First-principles data

Q: What does DFT (PBEsol) give for tetragonal AsCaNZn (P4/nmm)?
A: The lowest zone-center optical phonon frequency (negative if imaginary) is -139.1 cm-1.

Task: estimate the PET-OMAD-S (machine-learned potential) result for scheelite GeO4Zr (P = 5 GPa) (remark: without LO-TO splitting).
Answer: highest Γ-point phonon frequency 782 cm-1
As measured, GeO4Zr (I41/a) at ambient pressure has a highest zone-centre phonon of 802 cm⁻¹ (powder, Raman spectroscopy).

Q: What does rVV10 give for trigonal ordered SnS1.5Te0.25Se0.25 (P3m1)?
A: The G_Hill is 18.31 GPa, the VRH-averaged elastic modulus E is 46.59 GPa, the maximum phonon frequency at Γ (simulation cell) is 287.1 cm-1, the mixing energy relative to Sn2S3Se and Sn2S3Te in the P-3m1 structure is 2.783 meV/atom and the Poisson's ratio (Voigt–Reuss–Hill average) is 0.272.

Task: estimate the HSE06 hybrid DFT result for cubic F6NaNb (Fm-3m) (constrained to the InNbF6 lattice).
Answer: computed band gap 7.8 eV

Q: What does B3PW91 give for GaAl3P2Sb2 (R3m) (+1.2% shear strain between [11-20] and [1-100])?
A: The computed band gap is 0.9 eV.

Task: estimate the rigid-ion Morse (force field) result for alpha-quartz GeO2 (P3121) (ε_biax = -3% in the (0001) plane).
Answer: cell volume per atom 16 Å³/atom
In the lab, unstrained GeO2 (P3121) shows a volume of 13.54 Å³/atom (298 K, diffraction).

Q: What does DFT (PBEsol) give for orthorhombic ordered Hf0.75Zr0.25N (Cmmm)?
A: The density of states within about 0.2 eV of the Fermi energy is 0.314 states/eV per atom, the G_Hill is 166.2 GPa, the VRH-averaged elastic modulus E is 416.2 GPa, the Poisson's ratio (Voigt–Reuss–Hill average) is 0.252, the longitudinal wave velocity of the polycrystalline aggregate is 6.381 km s⁻¹ and the speed of sound (shear waves, polycrystal) is 3.673 km s⁻¹.

Task: estimate the LDA (VWN) result for cubic AuPdTi2 (Fm-3m) (constrained to the Sc2PdAu lattice).
Answer: computed band gap 0.0 eV

Task: estimate the DFT (PBEsol) result for orthorhombic Au3In (Pmm2) (constrained to the Au3Ag lattice).
Answer: EPC constant λ 0.382 and average distance an electron travels between collisions at room temperature 14.06 nm

Q: What does r2SCAN meta-GGA give for orthorhombic Ag4CuRuSc4 (Cmmm)?
A: The speed of sound (shear waves, polycrystal) is 2.277 km s⁻¹ and the Debye temperature from elastic constants is 291.5 K.

Task: estimate the rev-vdW-DF2 result for rhombohedral Ag3F7Ti (R3m) (under uniaxial strain of +2% in the [11-20] direction, other dimensions fixed).
Answer: computed minimum vertical band gap 1.552 eV

Task: estimate the M05 result for orthorhombic GaMg2N4P (Pmn21) (ε_biax = -0.8% in the (001) plane).
Answer: computed minimum vertical band gap 5.375 eV

Task: estimate the optB88-vdW result for MgRuGa (Pmmm) (+0.8% biaxial strain in the (100) plane).
Answer: cell volume per atom 18 Å³/atom

Q: What does non-SCC DFTB (tight binding) give for cubic BN (uniaxial strain ∥ [111]: +3.6%)?
A: The computed minimum vertical band gap is 7.186 eV.
When BN (hexagonal layered, P63/mmc) is measured, the smallest direct gap is 6.36 eV (film, 300 K, photocurrent excitation spectroscopy).

Q: What does DFT (PBEsol) give for trigonal Al2As3Bi3In4 (P3m1)?
A: The G_Hill is 16.60 GPa, the VRH-averaged elastic modulus E is 44.34 GPa, the elastic tensor component C11 is 63.85 GPa, the elastic tensor component C12 is 35.60 GPa, the elastic tensor component C13 is 30.03 GPa and the elastic tensor component C33 is 88.10 GPa.

Q: What does MACE-MPA-0 (machine-learned potential) give for monoclinic O8SnSr4Ti (C2/m)?
A: The Debye temperature from elastic constants is 459.8 K.